ErHP4O12 (P21/c): theory against experiment

### Volume
| source | value | notes |
|---|---|---|
| r2SCAN | 12.63 Å³/atom | calculated |
| experiment | 12.63 Å³/atom | diffraction |